Simulation summary

monoclinic TiHf2S5Se (Cm, No. 8), two-dimensional structure, 3-layer slab; HSE06+D3; mean distance to the nearest neighbour 2.486 Å; height between the outermost atoms 15.23 Å; mean spacing of the layers 6.091 Å
tetragonal HfTiSi (hafnium titanium silicide) (P4/nmm, No. 129), (101) surface plane, thickness t = 9.9 Å; HSEsol+SOC (remark: doubtful: it includes the strain energy of another functional's geometry); surface energy 2.88 J/m²
tetragonal MnFe2CoPt2 intermetallic (P4mm, No. 99); GGA-PBEsol (remark: doubtful); net magnetic moment 0.92 μB per atom
orthorhombic GeSi6C (Amm2, No. 38), substitutional tin impurity at the silicon site (next to 1 C), 1 out of 24; DFT-LDA; density of states within about 0.4 eV of the Fermi level 0.119 states/eV per atom
MgSiPAs (Cc), (010) surface, 16.5 Å film; HISS; ionization potential 6.03 eV
CrB-type manganese monoboride, substitutional copper impurity at the manganese site, 1 out of 12; r²SCAN; lattice constant a 2.992 Å; lattice constant b 7.621 Å; lattice constant c 2.945 Å; mean distance from the doped site to its 7 nearest neighbours 2.232 Å; change in volume per atom 0.625 %
rhombohedral WTi2VC4 (tungsten titanium vanadium carbide) (R3m, No. 160), (11-20) surface plane, thickness t = 6.0 Å; GGA-PBEsol; surface energy 3.42 J/m²
monoclinic ZrGe2O6 (C2/c, No. 15), substitutional scandium impurity at the zirconium site, 1 out of 4; rev-vdW-DF2; net spin moment of the cell 1 μB; largest spin moment on one atom 0.200 μB
tetragonal ordered BaSe0.75Te0.25 (I4/mmm, No. 139); GGA-PBEsol (remark: doubtful); mean electron effective mass 0.37 electron masses
monoclinic MgNa4Si2Se6 (C2, No. 5); HSE; calculated band gap 3.78 eV [lab value: band gap 2.85 eV (UV-vis-NIR diffuse reflectance)]
tetragonal Ti6MoCu intermetallic (I4/mmm, No. 139); HSE; calculated band gap 0.00 eV
tetragonal ordered Rb2Al0.5In2.5 (I4mm, No. 107); PBEsol+D3(BJ) (remark: doubtful: it includes the strain energy of another functional's geometry); formation energy -0.06 eV per atom
orthorhombic CaMgIn intermetallic (Pnma, No. 62), (001) surface plane, thickness t = 8.7 Å; DFT-LDA; work function 3.32 eV
rhombohedral AuCuSn2 intermetallic (R-3, No. 148), (11-20) surface plane, thickness t = 3.7 Å; GGA-PBEsol; density of states within about 0.2 eV of the Fermi level 0.596 states/eV per atom
hexagonal Co3Ni2Ag intermetallic (P-6m2, No. 187), (11-20) surface plane, thickness t = 5.1 Å; HISS (remark: doubtful: the cells may be in different spin or electronic states, so their differences needn't come from the stated change); net magnetic moment 1.32 μB per atom
trigonal YAuSi (yttrium gold silicide) (P31m, No. 157), substitutional lithium impurity at the gold site, 1 out of 9; r²SCAN; substitution energy 0.23 eV
hexagonal YPd2Al3 intermetallic (P6/mmm, No. 191), neutral vacancy on the palladium sublattice, periodic cell with 54 atoms; r²SCAN; mean outward shift of the defect site's first shell of neighbours -0.035 Å; largest shift of a host atom 0.041 Å
LN-type zinc metatitanate, substitutional zirconium impurity at the zinc site, 1 out of 8; PBEsol+DMFT (remark: doubtful: the result may have an error that comes from the set-up or the analysis); largest lasting moment of a d shell in the paramagnet 0.077 μB; largest instantaneous moment of a d shell 1.129 μB
orthorhombic AlGa3P3Sb (Pmm2, No. 25), neutral phosphorus interstitial, 32-atom host supercell, chemical potentials taken from the elemental phases; r²SCAN; formation energy 3.31 eV
monoclinic Sn2OFBr (C2/m, No. 12), substitutional bismuth impurity at the tin site, 1 out of 12; GGA-PBEsol; lattice constant a 5.660 Å; lattice constant b 12.22 Å; lattice constant c 5.698 Å; mean distance from the doped site to its 4 nearest neighbours 2.386 Å; change in volume per atom -0.211 %
cubic Pu3Ga intermetallic (Pm-3m, No. 221), (111) surface plane, thickness t = 5.1 Å; PET-OMat-S (machine-learned potential) (remark: not the ground state); surface energy 0.90 J/m²
orthorhombic AuInTe2 (gold indium telluride) (Pbcn, No. 60), neutral vacancy on the indium sublattice, 32-atom host supercell, chemical potentials taken from the elemental phases; HSE06+D3(BJ) (remark: doubtful: it includes the strain energy of another functional's geometry); formation energy 3.56 eV
cubic LaYCu2 intermetallic (Fm-3m, No. 225), (110) surface plane, thickness t = 12.4 Å; MS-B86bl; density of states within about 0.2 eV of the Fermi level 0.875 states/eV per atom
orthorhombic AgCoCl3 (silver cobalt chloride) (Cmc21, No. 36), two-dimensional structure, 2-layer slab; PBEsol+DMFT (remark: not the ground state); largest lasting moment of a d shell in the paramagnet 2.889 μB; largest instantaneous moment of a d shell 2.909 μB